Simulation summary

NbSnS4, two-dimensional crystal / RPBE / D(E) averaged from about 0.2 eV below to about 0.2 eV above E_F: 0.484 states/eV per atom
CsPbCl2Br perovskite (space group P4/mmm), under uniaxial strain of -2% in the [100] direction / DFT-PBEsol (remark: without LO-TO splitting) / highest optical phonon frequency at Γ: 159 cm^-1
Cu12As4S13 (space group I-43m), +2% equibiaxial strain in (001), other strain components zero / PET-OMAD-S (machine-learned potential) / energy difference ΔE with respect to the unstrained lattice: 6.750 meV per atom / avg. in-plane stress (+ = tension): 2.829 GPa
Ti2IrPtSi4 (space group Pm), +1.5% shear deformation between [010] and [100] / vdW-DF-C09 / calculated band gap: 0.00 eV
HfMoS4 (space group P-6m2) / DFT (LDA) (remark: doubtful) / D(E) averaged from about 0.2 eV below to about 0.2 eV above E_F: 0.149 states/eV per atom
Mn3AsF12 (space group Im-3m) / PBE+U / maximum spin magnetic moment on a single atom: 4.460 Bohr magnetons
ordered Ga0.5Al0.5As0.5Sb0.5 (space group R3m), +2% equibiaxial strain in (0001), other strain components zero / PET-MAD-S 1.6+D3(BJ) (machine-learned potential) (remark: without LO-TO splitting) / highest optical phonon frequency at Γ: 327 cm^-1
ordered W0.5Mo0.5O3 (space group P2_1/m), under uniaxial strain of +1.5% in the [001] direction / DFT-PBE / lattice parameter a: 6.682 Å / lattice parameter b: 5.310 Å / cell parameter along the c axis: 6.805 Å / ρ_calc: 5.351 g/cm^3 / ⟨d_NN⟩: 1.822 Å / minimum distance from O to its nearest neighbors: 1.723 Å
Ni4AgCuSn2 (space group R-3m), under uniaxial strain of +0.75% in the [0001] direction / DFT (LDA) / D(E) averaged from about 0.2 eV below to about 0.2 eV above E_F: 0.519 states/eV per atom
CsBiRe2O8 (space group P-3m1), +3% equibiaxial strain in (0001), other strain components zero / DFT-r2SCAN / D(E) averaged from about 0.4 eV below to about 0.4 eV above E_F: 0.515 states/eV per atom / energy difference ΔE with respect to the unstrained lattice: 6.683 meV per atom / avg. in-plane stress (+ = tension): 1.799 GPa
Hf3Nb2Cr3N8 (space group Pm), +4.5% equibiaxial strain in (100), other strain components zero / DFT-PBEsol / net spin moment: 0.44 μB/atom
Mo3ReS4Se4 (space group Pm), (001) in-plane biaxial strain of -2.4% / r²SCAN+D3(BJ) / longest Mo bond length in the first coordination shell: 2.558 Å / lattice strain perpendicular to the (001) planes: 1.313 %
AlVSe4 (space group I-4), (001) in-plane biaxial strain of +2.4% / DFT-PBEsol / lattice parameter a: 5.584 Å / cell parameter along the c axis: 9.949 Å / ρ_calc: 4.215 g/cm^3 / ⟨d_NN⟩: 2.304 Å / minimum distance from Se to its nearest neighbors: 2.282 Å / longest Se bond length in the first coordination shell: 2.413 Å
GeSiO4 (space group P2) / DFT (LDA) / calculated smallest direct gap: 4.298 eV
C1b MnPtSb / DFT (LDA) / D(E) averaged from about 0.2 eV below to about 0.2 eV above E_F: 0.302 states/eV per atom / average band velocity magnitude at E_F: 6.791 10⁵ m/s / spin polarization near the Fermi level: 79.27 % / maximum spin magnetic moment on a single atom: 3.725 Bohr magnetons; vs measured: ordered moment = 4.02 μB (for Mn, XMCD sum rules)
Ge2Si9C (space group P3m1), (0001) in-plane biaxial strain of -0.8% / PBE+D3 / D(E) averaged from about 0.4 eV below to about 0.4 eV above E_F: 0.079 states/eV per atom / energy difference ΔE with respect to the unstrained lattice: 1.649 meV per atom / avg. in-plane stress (+ = tension): -1.739 GPa
ordered K0.4Na0.6I (space group I4/mmm) / DFT-PBEsol / hole effective mass (harmonic mean over directions): 1.131 m_e / VRH shear modulus G: 7.37 GPa / VRH Young's modulus: 18.87 GPa / elastic constant C11: 22.93 GPa / elastic constant C12: 13.91 GPa
LaCr3B4O12 (space group R32) / PBE+U / V/N: 10.4 Å3/atom
PbMgS2 (space group R3m) / optB88-vdW / V/N: 28.8 Å3/atom
Ba2SrTi3O9 (space group Cm), +1% biaxial strain in the (001) plane / PBE+U / V/N: 13.1 Å3/atom
RhAgCu4 (space group Cm), on the lattice of NiAgCu4 / DFT-PBE / ⟨d_NN⟩: 2.541 Å / ⟨d⟩ from the Rh site to its 12 NNs: 2.640 Å
Pt3S3Te2Se, two-dimensional crystal, both in-plane lattice constants changed by +1% / DFT-PBE / ⟨d_NN⟩: 2.513 Å / distance between the outermost atomic planes: 2.618 Å / minimum distance from S to its nearest neighbors: 2.476 Å / longest S bond length in the first coordination shell: 2.491 Å
Zr2GaBi (space group Amm2), +3% shear deformation between [001] and [010] / DFT-PBEsol / ⟨d_NN⟩: 2.747 Å / minimum distance from Ga to its nearest neighbors: 2.640 Å / longest Ga bond length in the first coordination shell: 2.860 Å
ZrN (space group P6_3/mmc) / PET-MAD-S 1.6 (machine-learned potential) / wavenumber of the lowest-lying optical phonon at the Brillouin zone centre (negative if imaginary): 168.9 cm^-1